First-principles data

At the DFT (r2SCAN) level, zinc(II) oxide (ZnO) ((10-10) in-plane biaxial strain of +1.2%) shows an atomic volume of 12.0 Å³/atom. In experiments on unstrained ZnO (P63mc), the volume is 11.90 Å³/atom (298 K, diffraction). At the DFT (PBEsol) level, Ga2Ru in Fddd, No. 70 ((001) in-plane biaxial strain of -0.5%) shows an atomic volume of 13.8 Å³/atom. According to EAM (force field), TaPt2 in Fd-3m has an atomic volume of 16.8 Å³/atom. In experiments on TaPt2 (Cmcm), the volume is 15.90 Å³/atom (diffraction). According to rev-vdW-DF2, Hf3SnS5Se3 in P3m1 has an atomic volume of 23.5 Å³/atom. At the DFT (r2SCAN) level, RuTa5 in Cmmm, No. 65 shows an atomic volume of 17.2 Å³/atom. At the PET-OMat-S (machine-learned potential) level, TiNi in P31m, No. 157 (uniaxially strained by +2% along [0001]) shows an atomic volume of 13.6 Å³/atom. Measurements on unstrained TiNi (P21/m) find a volume of 13.64 Å³/atom (diffraction). At the vdW-DF-cx level, HfSe2 in R-3m shows an atomic volume of 25.0 Å³/atom. At the r2SCAN+D3(BJ) level, C5H5BrClN in Pca21 (at 1.5 GPa) shows an atomic volume of 11.4 Å³/atom. In experiments on C5H5BrClN (Pca21) at ambient pressure, the volume is 12.89 Å³/atom (297 K, diffraction). At the DFT (PBEsol) level, ordered RuGe0.5Si0.5 in P21, No. 4 ((010) in-plane biaxial strain of +2.4%) shows an atomic volume of 13.8 Å³/atom. According to hybrid DFT (HSE06), Bi3Cd2MnS6 in C2/m, No. 12 (remark: not the ground state) has an atomic volume of 24.6 Å³/atom. According to PET-OMat-S+D3(BJ) (machine-learned potential), BWO (Bi2WO6) in C2/m, No. 12 has an atomic volume of 14.1 Å³/atom. In the lab, it shows a volume of 14.40 Å³/atom (diffraction). At the rVV10 level, C26H28N4O2 in P21/c, No. 14 (external pressure of 1 GPa) shows an atomic volume of 8.3 Å³/atom. Experiment gives C26H28N4O2 (P21/c) at ambient pressure a volume of 9.32 Å³/atom (243 K, diffraction).